Calculated properties

SG4 gives a neutral Ag vacancy (site 2 of 4) in Ag7Cu (P4/mmm) (32-atom cell) a mean density of states in a window of roughly ±0.4 eV centred on E$_F$ of 0.287 states/eV per atom.
GGA-PBEsol gives a neutral missing Se atom (v$_\text{Se}$) (3-fold site) in SrCuMnSe$_3$ (Cmcm) (36 atoms per supercell) a mean density of states in a window of roughly ±0.4 eV centred on E$_F$ of 0.317 states/eV per atom, a spin polarisation in the vicinity of the Fermi level of 75.43 %, a net spin magnetic moment per cell of 26 μB and a largest on-site spin moment of 4.053 μB.
HSE predicts that a substitutional Zr impurity at the Hf site (Zr$_\text{Hf}$) (site 2 of 3) in Hf$_3$Ta$_2$NbC$_6$ (P3m1) (1 out of 9) has a mean density of states in a window of roughly ±0.4 eV centred on E$_F$ of 0.202 states/eV per atom.
GGA-PBEsol predicts that a substitutional Mo impurity at the Co site (Mo$_\text{Co}$) in Fe$_2$CoGe (F-43m) (1 out of 8) has a mean density of states in a window of roughly ±0.4 eV centred on E$_F$ of 0.685 states/eV per atom, a spin polarisation in the vicinity of the Fermi level of -5.75 %, a net spin magnetic moment per cell of 37.42 μB and a largest on-site spin moment of 2.669 μB.
In experiments on TiSi2 (Fddd), the shear modulus is 115 GPa, the Young's modulus is 244 GPa (polycrystal, nanoindentation at 50 mN), the Poisson's ratio is 0.188 (single crystal, Hill average of Nakamura's measured elastic constants), the longitudinal speed of sound is 8.629 km/s (single crystal, Hill average of Nakamura's measured single-crystal elastic constants) and the transverse speed of sound is 5.345 km/s (single crystal, Hill average of Nakamura's measured single-crystal elastic constants). HSE predicts that TiSi$_2$ (P2$_1$/m) has a mean density of states in a window of roughly ±0.4 eV centred on E$_F$ of 0.216 states/eV per atom, a G$_H$ of 118.2 GPa, a Young's modulus E in the Hill approximation of 278.0 GPa, a Hill-averaged Poisson ratio of 0.176, a longitudinal sound velocity v$_l$ (polycrystalline) of 8.552 km s⁻¹ and a S-wave velocity of the polycrystalline material of 5.362 km s⁻¹.
r²SCAN predicts that Ni replacing Cu in Cu4 La1 Sc1 (Cmmm) (1 out of 16) has a mean density of states in a window of roughly ±0.4 eV centred on E$_F$ of 0.644 states/eV per atom.
GGA-PBEsol gives a substitutional La impurity at the Ca site (La$_\text{Ca}$) (next to 4 Au and 3 Pt) in Ca$_2$PtAu (Amm2) (1 out of 12) a mean density of states in a window of roughly ±0.4 eV centred on E$_F$ of 0.410 states/eV per atom.
optB86b-vdW predicts that a substitutional P impurity at the N site (P$_\text{N}$) (next to 3 Hf and 3 Nb) in HfNbN$_2$ (P-6m2) (1 out of 24) has a mean density of states in a window of roughly ±0.4 eV centred on E$_F$ of 0.308 states/eV per atom.
GGA-PBEsol predicts that CaAu$_3$Sn$_3$ (P2$_1$/m) has a mean density of states in a window of roughly ±0.4 eV centred on E$_F$ of 0.389 states/eV per atom.
HSE gives a neutral missing Ag atom (v$_\text{Ag}$) (site 4 of 4) in Ag$_7$In$_3$ (P-1) (30 atoms per supercell) a mean density of states in a window of roughly ±0.4 eV centred on E$_F$ of 0.258 states/eV per atom.
r²SCAN predicts that a neutral missing Al atom (v$_\text{Al}$) (site 6 of 6) in RuNiCu$_4$Al$_6$ (P4mm) (48 atoms per supercell) has a mean density of states in a window of roughly ±0.4 eV centred on E$_F$ of 0.282 states/eV per atom.
HSE12 predicts that a neutral missing In atom (v$_\text{In}$) (next to 1 Hg and 5 Te) in In$_4$HgTe$_3$ (P2/c) (32 atoms per supercell) has a mean density of states in a window of roughly ±0.4 eV centred on E$_F$ of 0.298 states/eV per atom.
r²SCAN gives Ca$_4$Ir (I4$_1$/amd) a mean density of states in a window of roughly ±0.4 eV centred on E$_F$ of 0.553 states/eV per atom.
r²SCAN+rVV10 gives TiVRu$_4$Ni$_2$ (Cmmm) a mean density of states in a window of roughly ±0.4 eV centred on E$_F$ of 0.834 states/eV per atom and a mixing energy relative to VRu$_2$Ni and TiRu$_2$Ni in the P4/mmm structure of -3.066 meV per atom.
r²SCAN gives Ta3W4Mo2 (P-3m1) a mean density of states in a window of roughly ±0.4 eV centred on E$_F$ of 0.484 states/eV per atom.
HSE gives rock-salt CeO a mean density of states in a window of roughly ±0.4 eV centred on E$_F$ of 0.455 states/eV per atom.